Simulation summary

monoclinic O$_3$S in P2$_1$/c, monoclinic; rVV10; volume per atom: 13.2 Å3/atom [lab value: volume = 13.78 Å³/atom (diffraction)]
Mg3Cu2ZnSi2 in P3m1; PET-OMat-S (machine-learned potential); bulk elastic modulus: 62 GPa
hexagonal BaCCdF$_2$O$_3$ in P6$_3$/m, hexagonal; LDA; m$_e$*: 0.51 m_0
HgNO2 in P21/c, at 6 GPa; PET-MAD-S 1.6+D3(BJ) (machine-learned potential); lowest ω$_{opt}$(Γ) (< 0 if imaginary): 29.16 cm⁻¹
ZnCN2 in R-3m; PBEsol; m$_e$*: 0.69 m_0
orthorhombic Cl$_2$Cs$_2$F$_3$Zn in Cmmm, orthorhombic; HSE03; theoretical energy band gap: 0.00 eV
orthorhombic C$_2$CoSc in Amm2, orthorhombic; N12; electronic DOS in a window of about ±0.4 eV centered on the Fermi energy: 0.403 states/eV per atom
tetragonal AlMnNi in P4/nmm, tetragonal; rMS-RPBEl; volume per atom: 11.4 Å3/atom
ScGaAlN3 in I4mm, at 4 GPa; HSE06; theoretical energy band gap: 1.93 eV
orthorhombic Cu$_2$S$_3$ in Fdd2, orthorhombic; PBEsol (remark: doubtful); total (electronic + ionic) dielectric constant: 17.0
rhombohedral HfSe$_6$Ti$_2$ in R$\bar{3}$, rhombohedral; PBEsol (remark: doubtful: it includes the strain energy of another functional's geometry); formation energy: -1.16 eV/atom
tetragonal Al$_3$NiPtRu in P4mm, tetragonal; HSE06; electronic DOS in a window of about ±0.2 eV centered on the Fermi energy: 0.213 states/eV per atom
Hf4AlC2As in P-6m2, on the lattice of Hf4SnC2As; r²SCAN-L; electronic DOS in a window of about ±0.2 eV centered on the Fermi energy: 0.411 states/eV per atom
CdHg2STe2 in C222; PBEsol; lowest ω$_{opt}$(Γ) (< 0 if imaginary): -31.88 cm⁻¹
MgS2 in Pnnm; HISS+SOC; theoretical minimum direct band gap: 3.680 eV
orthorhombic Nb$_2$SbTi in Ama2, orthorhombic; r2SCAN; electronic DOS in a window of about ±0.2 eV centered on the Fermi energy: 1.092 states/eV per atom